Formula  Space group  Case  Functional  Remark  Result  experiment
BaSr3Sb2O  I4mm  -  r2SCAN+rVV10  -  G-modulus 28 GPa; Young's modulus 68 GPa  -
Ba₃MgSn₃  C2/m  -  r2SCAN+rVV10  -  total magnetic moment per atom 0.00 Bohr magnetons per atom  -
ordered Mg₁.₅Zn₀.₅Ag₃  P4mm  -  r²SCAN  -  total magnetic moment per atom 0.00 Bohr magnetons per atom  -
MgIn₂Ge₃Te₂  C2  -  r²SCAN  -  total magnetic moment per atom 0.00 Bohr magnetons per atom  -
Ho2GaSb4  P-4m2  -  r2SCAN+rVV10  -  compression modulus 61 GPa  -
ScMn₆Si₆  P6/mmm  -  r²SCAN  -  total magnetic moment per atom 0.00 Bohr magnetons per atom  -
VW  Cmmm  (001) face  r²SCAN  -  γ_surf 3.16 J/m²  -
W₆₄O  I4̄m2  NM calculation  r²SCAN  -  volume per atom 15.8 Å³/atom  -
Ge₃Se₄  P2₁2₁2₁  -  r2SCAN+rVV10  -  compression modulus 19 GPa  -
Pb₂HfTiO₆  I4mm  -  r²SCAN  -  volume per atom 13.4 Å³/atom  -
Ca₂CrNbO₆  P2₁/c  (111̄) face  r²SCAN  -  γ_surf 1.43 J/m²  -
Nb₂₄Si₄₈N  C2  NM calculation  r²SCAN  -  formation energy per atom -0.50 eV/atom  -
TaN  Fmmm  NM calculation  r²SCAN  -  volume per atom 10.7 Å³/atom  TaN (P6/mmm): volume 11.31 Å³/atom (diffraction)
Ba₂Cr₃As₂O₂  I4/mmm  -  r2SCAN+rVV10  -  compression modulus 77 GPa  -
β-Sr₂SiO₄  P2₁/c  temperature: 1300, phases: crystal  r²SCAN  -  DFT-MD volume of the crystalline solid at 1300 K 14.82 Å³/atom  -
Ba5Sb3  P63/mcm  (11-20) surface  r²SCAN  -  γ_surf 0.52 J/m²  -
Ti₃PtC  Cmcm  (011) face  r²SCAN  -  γ_surf 2.10 J/m²  -
Ag2PbP2O7  P-1  (100) surface  r²SCAN  -  γ_surf 0.35 J/m²  -
Ni₄Cu₄Zn  I4/mmm  -  r²SCAN  -  ρ_calc 9.25 g/cc; cohesive energy (E_coh) 3.96 eV/atom; density of states at the Fermi level 0.622 per eV per atom  -
VBO4  I-4  -  HSE06  -  calculated band gap 4.59 eV  -
HoSBr  Pmmn  -  HSE06  4f levels left out  calculated Eg^dir 3.77 eV; calculated fundamental gap including spin–orbit effects 3.69 eV  -
LaIrSi3  I4mm  -  r²SCAN  -  G-modulus 72 GPa; Young's modulus 183 GPa  -
double perovskite Ca₂MgIrO₆  -  -  r²SCAN  -  G-modulus 78 GPa; Young's modulus 200 GPa  -
Hf₃V₂Ge₃  P6₃/mcm  -  r²SCAN  -  G-modulus 87 GPa; Young's modulus 216 GPa  -
AgCuCdSiS4  I-4  -  an optimally tuned hybrid (PBE-based, with a spin-orbit correction)  -  calculated direct–fundamental bandgap difference (optimally tuned hybrid functional) 0.00 eV  -
CaZnBi₂  P4/nmm  -  r2SCAN+rVV10  -  formation energy per atom -0.47 eV/atom  -
N6S5  C2/c  -  r2SCAN+rVV10  -  G-modulus 9 GPa; Young's modulus 22 GPa  -
MgPd5Hg2  Cmmm  -  r²SCAN  -  formation energy per atom -0.36 eV/atom  -
Ti7P4  C2/m  -  r²SCAN  -  volume per atom 14.8 Å³/atom  -
Cu₈TlAl₂₇As₁₈Se₁₈  P4̄m2  -  HSEsol  -  formation energy per atom -0.67 eV/atom  -
CoAlO₃  P2₁/m  -  r2SCAN+U+rVV10  -  volume per atom 9.9 Å³/atom  -
Ag3PS4  Pmn21  -  HSE06  -  calculated band gap 2.32 eV  band gap 2.43 eV (powder, diffuse reflectance)